{"compound": "ordered ZnS₀.₅Se₀.₅", "space_group": "R3m, no. 160", "system": "Bi-for-S substitution (Bi(S)) (site 2 of 2), 1 in 8", "method": "DFT (r2SCAN)", "unit-cell parameter a [Å]": 3.935, "lattice parameter c [Å]": 38.93, "average distance from the dopant site to its 4 nearest neighbors [Å]": 2.618, "relative change in mean atomic volume [%]": 3.090}
{"compound": "Cr₂SbTe(112̄0) slab", "space_group": "P6̄m2, no. 187", "system": "8.0 Å film", "method": "hybrid DFT (HSE06)", "net magnetic moment μ [μ_B/atom]": 1.8}
{"compound": "ordered InP₀.₇₅Sb₀.₂₅", "space_group": "I4̄2m, no. 121", "method": "GFN1-xTB (tight binding)", "bulk modulus K [GPa]": 63}
{"compound": "NbWMo₂Se₈", "space_group": "P6̄m2, no. 187", "system": "S-for-Se substitution (S(Se)) (site 4 of 4), 1 in 24", "method": "r²SCAN+D3(BJ)", "electronic DOS in a window of about ±0.4 eV centered on the Fermi energy [states/eV per atom]": 0.221}
{"compound": "trigonal tellurium", "method": "HSE06+D3(BJ)", "theoretical band-gap energy [eV]": 0.6, "experimental value": "band gap 0.34 eV (direct)"}
{"compound": "W₂Mo₅", "system": "(001)-cut slab, about 10 Å thick ({411} on the underlying cubic axes), with Nb for the outermost Mo", "method": "optB88-vdW", "electronic DOS in a window of about ±0.2 eV centered on the Fermi energy [states/eV per atom]": 0.877}
{"compound": "AlInSbBi", "space_group": "Pmm2, no. 25", "method": "PBE+D3(BJ)", "remark": "doubtful: the cell and its end members may not have kept one structure", "mixing enthalpy with respect to P4mm In₂SbBi and P4mm Al₂SbBi [meV/atom]": 46.78}
{"compound": "CaTlScN2", "space_group": "R3m", "system": "(11-20) surface, 5.1 Å film", "method": "DFT (PBE)", "theoretical band-gap energy [eV]": 1.1}
{"compound": "AlVC₂", "space_group": "R3m, no. 160", "method": "DFT (r2SCAN)", "remark": "doubtful: it includes the strain energy of another functional's geometry", "ΔHf [eV atom⁻¹]": 0.0}
{"compound": "CdI2-type hafnium diselenide", "system": "2D sheet, 2 layers", "method": "LDA+SOC", "electron affinity [eV]": 5.3}
{"compound": "Nb2CN", "space_group": "P-6m2", "system": "(11-20) surface, 8.9 Å film", "method": "DFT (PBE)", "work function φ [eV]": 3.9}
{"compound": "FeCo3", "space_group": "Pm-3m", "system": "(111) surface, 8.0 Å film", "method": "DFT (LDA)", "work function φ [eV]": 5.3}
{"compound": "In₅GaSb₆", "space_group": "Cm, no. 8", "method": "SevenNet-l3i5+D3(BJ) (machine-learned potential)", "isotropic aggregate VS [km/s]": 1.482, "Debye temperature ΘD from the average sound velocity [K]": 153.4}
{"compound": "ordered AlP₀.₇₅As₀.₂₅(112̄0) slab", "space_group": "R3m, no. 160", "system": "7.8 Å film", "method": "hybrid DFT (HSE06)", "electron affinity [eV]": 4.1}
{"compound": "NiSi", "system": "(100) film, about 10 Å thick", "method": "DFT (PBEsol)", "unit-cell parameter a [Å]": 3.371, "unit-cell parameter b [Å]": 5.511, "average nearest-neighbour interatomic distance [Å]": 2.264, "out-of-plane distance between the outermost atoms [Å]": 9.208}
{"compound": "ordered W₀.₅Mo₀.₅Te₂", "space_group": "Cm, no. 8", "system": "2D sheet, 1 layer", "method": "AM05", "remark": "doubtful: it includes the strain energy of another functional's geometry", "ΔHf [eV atom⁻¹]": -0.1}
{"compound": "Ba2MnMoO6", "space_group": "Fm-3m", "method": "DFT (PBEsol)", "unit-cell parameter a [Å]": 8.023, "experimental value": "a = 8.163 Å (1.5 K, high-resolution neutron powder diffraction)"}
{"compound": "brucite (MgH₂O₂)", "system": "2D sheet, 3 layers", "method": "r²SCAN+D3(BJ)", "cleavage energy Ecl [J m-2]": 0.7}
{"compound": "KFe₂As₂(101) slab", "space_group": "I4/mmm, no. 139", "system": "3.6 Å film", "method": "DFT (PBE)", "specific surface energy [J m-2]": 0.8}
{"compound": "MoSi2-type Hf2Cu", "space_group": "I4/mmm", "system": "neutral Cu vacancy, 27-atom cell", "method": "DFT (LDA)", "average nearest-neighbor outward relaxation at the defect site [Å]": 0.010, "greatest distance moved by any host atom [Å]": 0.105}
{"compound": "Y₂ScInN₄(112̄0) slab", "space_group": "R3̄m, no. 166", "system": "6.7 Å film", "method": "DFT (LDA)", "specific surface energy [J m-2]": 2.2}
{"compound": "Ge₂SiH", "system": "2D sheet, with Br for the outermost H", "method": "DFT (PBEsol)", "ionisation energy [eV]": 5.4}
{"compound": "open-framework silicon (Si24)", "system": "(001) facet, 6.4 Å film, hydrogen-capped", "method": "DFT (PBEsol)", "electron affinity [eV]": 3.9}
{"compound": "HfZr₂Ti₂N₅", "space_group": "C2/m, no. 12", "method": "DFT (PBE)", "unit-cell parameter a [Å]": 9.965, "unit-cell parameter b [Å]": 4.474, "lattice parameter c [Å]": 7.049, "∠(a, c) of the conventional cell [degrees]": 134.9}